Computed values

RaPbTeO6 (P312)
functional: LDA
computed lowest direct bandgap: 1.784 eV

Ca1 F6 La1 Na1 (P3), biaxially strained by -3% in the (0001) plane, cell otherwise fixed
functional: PBEsol
computed lowest direct bandgap: 6.884 eV

strontium monoselenide (R3m)
functional: evGW0@r2SCAN
computed lowest direct bandgap: 4.013 eV
observed: SrSe (NaCl type, Fm-3m): smallest direct gap 4.47 eV (single crystal, 2 K, direct gap at X point)

zinc-blende cuprous bromide
functional: HSEsol
computed lowest direct bandgap: 2.049 eV
observed: band gap 2.94 eV (cubic, 293 K)

Ag1 Bi1 Br6 Na2 (R3), at the lattice parameters of KNa$_2$BiBr$_6$
functional: TASK
computed lowest direct bandgap: 3.698 eV

KMgTlF4 (I4mm)
functional: rSCAN
computed lowest direct bandgap: 4.351 eV

Hf1 O4 Sn1 (Cmmm)
functional: MS-B86bl
computed lowest direct bandgap: 2.597 eV

Hf1 Mg2 N4 Zr1 (P2/m)
functional: HSE06
computed lowest direct bandgap: 2.116 eV

rhombohedral ScCuO$_2$
functional: rVV10
computed lowest direct bandgap: 2.257 eV
observed: optical gap 3.88 eV (3-layer polytype, powder, UV-vis absorption spectra)

Ag3 F7 Sn1 (Cm), pressurized to 2 GPa
functional: PBEsol
computed lowest direct bandgap: 0.670 eV

Al4 As1 N1 P2 (P$\bar{4}$m2)
functional: PBEsol
computed lowest direct bandgap: 0.912 eV

Cd1 Pb1 Se2 (R$\bar{3}$m), uniaxial strain ε = +1% along [0001]
functional: r2SCANh
computed lowest direct bandgap: 1.559 eV

Cd1 O4 Sc2 (P$\bar{4}$2m)
functional: HSE06
computed lowest direct bandgap: 4.418 eV

lanthanum fluoride sulfide (P4/nmm)
functional: B1WC
computed lowest direct bandgap: 2.429 eV
observed: optical gap 3.0 eV (tetragonal, PbFCl type, diffuse reflectance)

Br4 Cs4 Fr1 H1 (I4/m), uniaxial strain ε = +1.5% along [100]
functional: HSE06
computed lowest direct bandgap: 4.071 eV
strain energy per atom: 0.525 meV/atom
axial stress under uniaxial loading (tensile positive): 0.225 GPa

Ca2 Sn1 Te3 (P$\bar{3}$m1)
functional: PBEsol
computed lowest direct bandgap: 1.194 eV

F7 In1 Lu1 Y1 (Amm2), at the lattice parameters of LuScInF$_7$
functional: optB88-vdW
computed lowest direct bandgap: 4.315 eV

H2 Li2 O1 S1 (Pmn2$_1$)
functional: B3LYP
computed lowest direct bandgap: 4.950 eV

Al1 Cd1 Ga1 S1 Se3 (P1), biaxially strained by +2% in the (001) plane, cell otherwise fixed
functional: HSE06
computed lowest direct bandgap: 2.789 eV
strain energy per atom: 4.843 meV/atom
mean in-plane stress (negative in compression): 1.464 GPa

N2 Sr1 Zr1 (P4/nmm)
functional: HSE06
computed lowest direct bandgap: 2.316 eV

Al1 As1 In1 P1 (P222$_1$)
functional: HSE06
computed lowest direct bandgap: 1.921 eV

CaSrGe (F-43m)
functional: r2SCAN+D3(BJ)
computed lowest direct bandgap: 0.692 eV

Cd5 S2 Te3 (I$\bar{4}$m2)
functional: LAK
computed lowest direct bandgap: 1.046 eV

PbCl4 (I-42m), at 3 GPa
functional: PBEsol+D3(BJ)
computed lowest direct bandgap: 0.632 eV